Computed values

[PBE] WRuO4 (Cmmm), (010) surface, 6.8 Å film: DOS within ~0.2 eV of EF = 0.522 states/eV per atom
[PBEsol] PtCu2 (I4/mmm), (001) surface, 19.6 Å film: work function = 4.51 eV
[HSE06] SrSi2, (001) thin film, about 8 Å thick, with Pb for the outermost Si: work function = 3.72 eV
[HSE06@PBE] orthorhombic CsO (Immm, orthorhombic), (010) face, 12.7 Å film: E_vac − E_CBM = 0.98 eV
[r2SCAN+D3(BJ)] orthorhombic WTiSe4 (Pmma, orthorhombic): E_f = -0.82 eV atom⁻¹
[PBEsol0] Ta3VO10 (Pm): calculated maximum gap around the Fermi energy = 3.596 eV, calculated gap between the highest occupied and lowest unoccupied levels = 3.596 eV
[LDA] tetragonal SiC (I-4m2, tetragonal), aluminum substitutional on silicon, under +0.5% of biaxial strain in the (001) plane, 1 in 16 (remark: doubtful: it includes the strain energy of another functional's geometry): substitution energy = 1.72 eV
[HSE06+D3(BJ)] orthorhombic AlIn2N3 (Cmc21, orthorhombic) (remark: doubtful: it includes the strain energy of another functional's geometry): mixing energy relative to AlN and InN in the P63mc structure = 7.161 meV atom⁻¹
[RPBE] rhombohedral ordered Ga0.5Al0.5P (R3m, rhombohedral), (11-20) face, 5.8 Å film: VBM depth below vacuum = 5.40 eV
[PBEsol] monoclinic Li2HfO3 (C2/c, monoclinic), (010) face, 13.4 Å film: surface energy per unit area = 2.64 J/m2
[LDA] rhombohedral TaRu (R-3m, rhombohedral): DOS within ~0.2 eV of EF = 1.190 states/eV per atom, average vF = 4.346 10⁵ m/s
[HSE06@PBE] moganite (SiO2) (C2/c, monoclinic): calculated direct gap Eg,dir = 7.973 eV [experiment: SiO2 (P42/mnm): optical gap 8.75 eV (single crystal, 290 K, optical absorption threshold)]
[PBEsol] orthorhombic ZrPtSi2 (Pmn21, orthorhombic) (remark: doubtful: it includes the strain energy of another functional's geometry): E_f = -0.80 eV atom⁻¹
[PBE] monoclinic ordered Hf0.5Zr0.5O2 (P21/m, monoclinic), (010) face, 5.4 Å film: avg. NN distance rNN = 2.061 angstrom, z_max − z_min of the slab's atomic positions = 4.821 angstrom, separation of the closest pair of atoms = 1.996 angstrom
[PBEsol] fcc Co: net spin moment = 1.67 Bohr magnetons per atom [experiment: saturation moment per atom 1.7 μB (close-packed cubic)]
[r²SCAN] Zr4Ni2N (Fd-3m), Ti substituting for Zr (6-fold site), 1 in 16: cell length a = 12.12 angstrom, average distance from the impurity site to the 6 nearest atoms = 2.557 angstrom, ΔV_atom/V_atom = -1.475 %